DFT results

With r2SCAN, we obtain for SnAg2MgS4 (I-42m) a CBM effective mass of 0.20 m₀.
Calculations on SiSSe (Cmmm) (under 2 GPa pressure) with rev-vdW-DF2 yield a maximum first-shell Si–neighbour separation r_max of 2.300 Å and a volumetric change of -8.749 %.
With PET-OMat-S (machine-learned potential), we obtain for Al5In2As4Sb3 (R3m) a formation energy of -0.2 eV/atom.
Calculations on Hf2InAlC (P4/mmm) with PET-OMAD-S (machine-learned potential) yield a lowest zone-center optical phonon frequency (negative if imaginary) of 114.2 cm^-1.
With PBEsol, we obtain for Ca2MgTeO6 (C2/m) a formation energy of -2.4 eV/atom.
Calculations on CuCo2Ta3 (P-3m1) with PET-OMat-S (machine-learned potential) yield a single-crystal elastic constant C44 of 14.01 GPa, a Poisson's ratio (Hill) of 0.412, a longitudinal sound velocity v_l (polycrystalline) of 4.128 km s⁻¹, a polycrystalline transverse sound velocity of 1.599 km s⁻¹ and a Debye temperature from elastic constants of 221.1 K.
Calculations on OsSb4 (C222_1) with LDA (remark: doubtful: the gap is so narrow that the bands may be inverted) yield a CBM effective mass of 0.44 m₀.
Calculations on Cs2H2FCl3 (Fmm2) (-1.2% uniaxial deformation along [100]) with SCAN yield a calculated direct band gap of 5.469 eV.
With N12, we obtain for ZnCd2C3N6 (C2/m) (at 16 GPa) a lowest zone-center optical phonon frequency (negative if imaginary) of 78.56 cm^-1.
Calculations on RbScO2 (I-42d) (at 3 GPa) with HSE06 yield a calculated band gap E_g of 5.3 eV.
Calculations on CoNb3 (Fm-3m) with PBEsol yield a calculated band gap E_g of 0.0 eV.
Calculations on GeC (P-6m2) (-1% (0001) biaxial strain) with r2SCAN yield an a-axis length of 3.188 Å, a cell length c of 10.84 Å, a mass per unit volume of 5.892 g/cc, an average nearest-neighbor distance ⟨d_NN⟩ of 1.877 Å, a minimum first-shell distance around C of 1.609 Å and a maximum first-shell C–neighbour separation r_max of 1.971 Å.
Calculations on Ga3In2BP6 (Pmm2) with PBEsol (remark: without LO-TO splitting) yield a highest Γ-point phonon frequency of 603 cm^-1.
With r2SCAN+SOC, we obtain for SrAg4Sb2 (R-3m) an atomic volume of 24 Å3/atom. In the lab, it shows a volume of 23.19 Å³/atom (295 K, diffraction).
Calculations on Ag2HgPbSe2Te2 (Fmm2) with r2SCAN yield a density of states within about 0.2 eV of the Fermi energy of 0.263 states/eV per atom.
With PBEsol, we obtain for BaSrCaTeO6 (Cm) a static dielectric constant of 21.
Calculations on Ga3Cu2Ca (P6/mmm) with r2SCAN yield a density of states within about 0.2 eV of the Fermi energy of 0.244 states/eV per atom, a direction-averaged Drude plasma frequency of 6.188 eV, an intraband plasma frequency ω_p (E ∥ ab) of 6.221 eV, a bare c-axis plasma frequency ω_p,c of 6.120 eV, a ρ_0λ averaged over transport directions of 13.31 10⁻¹⁶ Ω m² and a basal-plane resistivity scaling figure of merit (ρ_0λ) of 13.18 10⁻¹⁶ Ω m².
Calculations on Ti3N (P6_322) with LDA (remark: doubtful: the average over energy may be far from the value at the Fermi level itself, and can even change the other way) yield a density of states within about 0.2 eV of the Fermi energy of 0.634 states/eV per atom.
Calculations on InAl3NSb3 (R3m) with PET-OMat-S (machine-learned potential) yield an atomic volume of 25 Å3/atom.
Calculations on Al4Ga3N7 (R3m) with HISS+SOC yield a calculated band gap E_g of 4.8 eV.
Calculations on LuKPo2 (P6_3/mmc) with PBEsol yield an atomic volume of 36 Å3/atom.
With LDA, we obtain for SnHfS2Se2 (P-3m1) (-0.5% (0001) biaxial strain) an E_strained − E_unstrained of 0.512 meV per atom and a mean in-plane normal stress in the tension-positive convention of -0.749 GPa.
Calculations on AgInS2 (R3m) with r2SCAN yield a lowest zone-center optical phonon frequency (negative if imaginary) of 32.64 cm^-1.
Calculations on TaRbOI2Br2 (C2) with PBEsol yield a CBM effective mass of 1.03 m₀.
Calculations on HfLu2O5 (Cmcm) with PBEsol yield a lowest zone-center optical phonon frequency (negative if imaginary) of 74.31 cm^-1, a ⟨ε_∞⟩ of 3.921, a mean κ_lat (T = 300 K) of 10.95 W/(m K), an average κ_L at room temperature (isotopically pure) of 10.96 W/(m K) and a polarization-averaged long-wavelength refractive index of 1.980.
With LDA, we obtain for Cd6ZnS7 (R3m) a formation energy of -0.7 eV/atom.
With PET-OMat-S (machine-learned potential), we obtain for In5AlP4As2 (P3m1) (on the lattice of In5AlP4Sb2) (remark: without LO-TO splitting) a highest Γ-point phonon frequency of 381 cm^-1.
Calculations on Cr3Si-type PtNb3 with r2SCAN yield a formation energy of -0.5 eV/atom.
Calculations on Ga4TeS3 (P3m1) with PBEsol+D3(BJ) (remark: without LO-TO splitting) yield a highest Γ-point phonon frequency of 352 cm^-1.
Calculations on Pb4SSe2Te (R3m) (+3% biaxial strain in the (11-20) plane, other dimensions held) with PBEsol (remark: without LO-TO splitting) yield a highest Γ-point phonon frequency of 186 cm^-1.
With HSE06, we obtain for AlTl4Ir4B (C2/m) a density of states within about 0.2 eV of the Fermi energy of 0.298 states/eV per atom.
With r2SCAN, we obtain for Ru3Ag2Co3 (P3m1) (remark: not the ground state) a calculated band gap E_g of 0.0 eV.